According to DFT (PBEsol), Ag3AsO4 in R3c, rhombohedral has a volume of 14 Å³ per atom. In experiments on Ag3AsO4 (P-43n), the volume is 14.31 Å³/atom (diffraction).